{"compound": "PbCd5Te6", "space_group": "R3", "method": "HSE06", "E_f [eV/atom]": -0.52}
{"compound": "KBaSeCl", "space_group": "P4/mmm, no. 123", "method": "rMS-RPBEl", "E_f [eV/atom]": -1.98}
{"compound": "Cu2Al", "space_group": "Cmmm", "method": "PET-OMAD-S (machine-learned potential)", "E_f [eV/atom]": -0.20, "lab value": "Cu2Al (phase not stated): formation enthalpy = -16.5 kcal/mol (298 K)"}
{"compound": "Pt3In", "space_group": "Cmmm", "method": "RPA@r²SCAN", "E_f [eV/atom]": -0.36}
{"compound": "Li2CaBr4", "space_group": "C2/m", "method": "LDA", "remark": "doubtful: it includes the strain energy of another functional's geometry", "E_f [eV/atom]": -2.01}
{"compound": "ScAgCuIn", "space_group": "F-43m", "method": "SG4", "E_f [eV/atom]": -0.32}
{"compound": "Cd2Sn2PSb3", "space_group": "C2, no. 5", "method": "r2SCAN", "E_f [eV/atom]": -0.09}
{"compound": "AsPTe3", "space_group": "Cm, no. 8", "method": "r²SCAN+rVV10", "remark": "doubtful: it includes the strain energy of another functional's geometry", "E_f [eV/atom]": 0.08}
{"compound": "Ba2Al3GaTe8 (barium aluminum gallium telluride)", "space_group": "P-42m, no. 111", "method": "r2SCAN", "E_f [eV/atom]": -1.05}
{"compound": "K2InBr5", "space_group": "C2", "method": "HSE06", "E_f [eV/atom]": -1.49}
{"compound": "glaserite-type K3LuV2O8", "method": "r2SCAN", "E_f [eV/atom]": -2.80}
{"compound": "Ga2Al2P3Bi", "space_group": "P3m1, no. 156", "method": "LDA", "remark": "doubtful: it includes the strain energy of another functional's geometry", "E_f [eV/atom]": -0.31}
{"compound": "Rb2Ag2SeTe", "space_group": "P-6m2, no. 187", "method": "HSE06", "remark": "doubtful: it includes the strain energy of another functional's geometry", "E_f [eV/atom]": -0.77}
{"compound": "CaMg2NBi", "space_group": "P4/mmm, no. 123", "method": "PBEsol", "E_f [eV/atom]": -0.76}
{"compound": "Au3Pd", "space_group": "Pmm2", "method": "HSE06", "remark": "doubtful: it includes the strain energy of another functional's geometry", "E_f [eV/atom]": -0.07, "lab value": "Au3Pd (alloy, Fm-3m): formation enthalpy = -32 kJ/mol (298 K, direct reaction calorimetry)"}
{"compound": "SrAgSi", "space_group": "P63/mmc", "method": "optB86b-vdW", "E_f [eV/atom]": -0.34}
{"compound": "CaZnRuSi2 (calcium zinc ruthenium silicide)", "space_group": "I-4m2, no. 119", "method": "WC", "remark": "doubtful: it includes the strain energy of another functional's geometry", "E_f [eV/atom]": -0.46}
{"compound": "In2SiGeS6", "space_group": "Cm, no. 8", "method": "MACE-MPA-0+D3(BJ) (machine-learned potential)", "E_f [eV/atom]": -0.56}
{"compound": "Ce2O2Te", "space_group": "P-3m1, no. 164", "method": "SevenNet-l3i5 (machine-learned potential)", "E_f [eV/atom]": -2.79}
{"compound": "Na3TaS4 (sodium tantalum sulfide)", "space_group": "I-42m, no. 121", "method": "AM05", "E_f [eV/atom]": -1.04}
{"compound": "AlInGa2O4F4", "space_group": "Amm2, no. 38", "method": "r2SCAN", "E_f [eV/atom]": -2.53}
{"compound": "Y-La-Ni-Ga compound YLaNi4Ga2", "space_group": "P-6m2, no. 187", "method": "AM05", "E_f [eV/atom]": -0.54}
{"compound": "Mg-Pt-Pd-Al compound MgPtPdAl", "space_group": "F-43m, no. 216", "method": "HSE06", "E_f [eV/atom]": -1.05}
{"compound": "Ga3C (gallium carbide)", "space_group": "R-3m, no. 166", "method": "HSE06", "remark": "doubtful: it includes the strain energy of another functional's geometry", "E_f [eV/atom]": 0.49}
{"compound": "Ta-V-Ni compound Ta2V3Ni", "space_group": "R-3m, no. 166", "method": "HSE06", "remark": "doubtful: it includes the strain energy of another functional's geometry", "E_f [eV/atom]": -0.14}
{"compound": "Pt4GaSi (platinum gallium silicide)", "space_group": "P4/mmm, no. 123", "method": "LAK", "E_f [eV/atom]": -0.71}
{"compound": "Pd-Ag-Al compound Pd2Ag2Al", "space_group": "I4/mmm, no. 139", "method": "PET-MAD-S 1.6 (machine-learned potential)", "E_f [eV/atom]": -0.49}
{"compound": "Ni-Au-Ag compound Ni2AuAg3", "space_group": "P4/mmm, no. 123", "method": "HSE06", "remark": "doubtful", "E_f [eV/atom]": 0.07}
{"compound": "RbC (rubidium carbide)", "space_group": "Immm, no. 71", "method": "MS1", "E_f [eV/atom]": 0.19}
{"compound": "Mo-Cu compound MoCu3", "space_group": "Fm-3m, no. 225", "method": "HSE06", "E_f [eV/atom]": 0.48}
{"compound": "BaMg4Ga2Al", "space_group": "P4/mmm", "method": "PET-OMAD-S (machine-learned potential)", "E_f [eV/atom]": -0.17}
{"compound": "CaGe2Br6", "space_group": "R-3m, no. 166", "method": "rVV10", "E_f [eV/atom]": -1.37}